Simulation summary

| Crystal | Symmetry | System | Functional | Remark | Highest phonon wavenumber at q = 0 (without LO–TO splitting) [1/cm] | observed |
|---|---|---|---|---|---|---|
| TiAu2 | I4/mmm | - | DFT-PBEsol | without LO-TO splitting | 228 | - |
| ordered LiHgSnSb1.5As0.5 | Fmm2 | - | SevenNet-l3i5 (machine-learned potential) | without LO-TO splitting | 222 | - |
| 2H delafossite CuInO2 | - | +0.8% biaxial strain in the (11-20) plane | PET-MAD-S 1.6+D3(BJ) (machine-learned potential) | without LO-TO splitting | 707 | unstrained CuInO2 (3-layer polytype, R-3m): highest zone-centre phonon = 678 cm⁻¹ (powder, Raman) |
| CoTe | P63/mmc | -0.75% biaxial strain in the (0001) plane | DFT-PBE | without LO-TO splitting | 219 | - |
| BiSbSe2Te | - | two-dimensional structure, +2% biaxial strain in its plane | DFT-PBEsol | without LO-TO splitting | 178 | - |
| LaAlSi | I41md | +2% biaxial strain in the (001) plane, other dimensions held | DFT-PBE | without LO-TO splitting | 403 | unstrained LaAlSi (body-centered tetragonal, LaPtGe-type, I41md): highest zone-centre phonon = 422 cm⁻¹ (single crystal, 300 K, polarized Raman spectroscopy) |
| AlInGa4As6 | Cm | +3.6% biaxial strain in the (001) plane | MACE-MPA-0 (machine-learned potential) | without LO-TO splitting | 314 | - |
| CdBe4Se5 | I-4m2 | - | DFT-PBE | without LO-TO splitting | 565 | - |
| HfPtS4 | P2/m | +2% biaxial strain in the (100) plane | PBE+D3(BJ) | without LO-TO splitting | 338 | - |
| NaTiAs | P4/nmm | - | DFT-PBEsol | without LO-TO splitting | 303 | - |
| wurtzite InN | P63mc | +0.5% biaxial strain in the (0001) plane | MACE-MPA-0 (machine-learned potential) | without LO-TO splitting | 545 | InN (F-43m): highest zone-centre phonon = 457 cm⁻¹ (film, Raman scattering) |
| GeHf2O6 | C222 | - | SevenNet-0 (machine-learned potential) | without LO-TO splitting | 964 | - |